Formula	Space group	experiment	Method	Mean atomic volume [Å^3/atom]
LuFe2Co	R-3m	-	r2SCAN	14.8
Ho2Au	I4/mmm	Ho2Au (Pnma): volume 25.34 Å³/atom (diffraction)	r2SCAN	25.7
ordered In0.25Al0.75P	P6_3mc	-	HSE06	21.7
CsBa3PbBi	Pmc21	-	r2SCAN+rVV10	46.1
Sb2AsSe2	C2/m	-	r2SCAN+rVV10	26.6
Ta2Os5IrB	P4/nmm	-	r2SCAN	14.0
KCaP	P4/nmm	-	HSE06	31.4
RbNb3O6	P-62m	-	PBE	16.6